At the rev-vdW-DF2 level, a sheet of CdI2-type FeBr2 in P-3m1 (5 layers) shows a nearest-neighbor distance averaged over all atoms of 2.602 Å, a height difference Δz between the highest and lowest atoms of 27.98 Å and a mean interlayer distance of 6.241 Å.
According to MACE-MPA-0 (machine-learned potential), Mg$_{4}$SnGeSi$_{2}$N$_{8}$ in P1 has an arithmetic mean of the Voigt and Reuss shear moduli of 80.02 GPa, an E$_{Hill}$ of 202.9 GPa, a maximum phonon frequency at Γ (simulation cell) of 808.4 cm^-1 and an energy relative to the composition-weighted average of Mg$_{2}$GeSiN$_{4}$ and Mg$_{2}$SnSiN$_{4}$ in their P21 forms of 6.728 meV/atom.
According to PBEsol, a Nb dopant on a Ti site (site 2 of 3) in TiSiC$_{2}$ in P3m1 (1 in 12) has a unit-cell parameter a of 3.174 Å, a lattice parameter c of 15.99 Å, an average bond length at the dopant site (4 nearest neighbors) of 2.028 Å and a relative change in volume per atom of 0.377 %.
At the PET-MAD-S 1.6 (machine-learned potential) level, neutral C at an interstitial site in Al$_{7}$Mo in Pm$\bar{3}$ (32-atom cell, from the pure elements) shows an E$_{f}$ of 1.32 eV.
At the PBEsol level, Ba$_{2}$TaSnO$_{6}$ in Fm$\bar{3}$m shows a cell volume per atom of 14.9 Å^3/atom.
At the PBE level, the In$_{4}$GaBi$_{5}$(100) surface in I$\bar{4}$m2 (9.6 Å film) shows an ionization potential of 4.11 eV.
At the PBEsol+D3(BJ) level, α-ThSi2-type strontium disilicide (remark: doubtful: it includes the strain energy of another functional's geometry) shows a formation energy from the elements of -0.49 eV per atom. Experiment gives it a formation enthalpy of -120.9 kJ/mol, or -0.4177 eV/atom (298 K, Knudsen effusion mass spectrometry and weight loss).
According to LDA, AgPd$_{2}$AuSn$_{2}$ in P$\bar{3}$m1 (remark: doubtful: it includes the strain energy of another functional's geometry) has a formation energy from the elements of -0.30 eV per atom.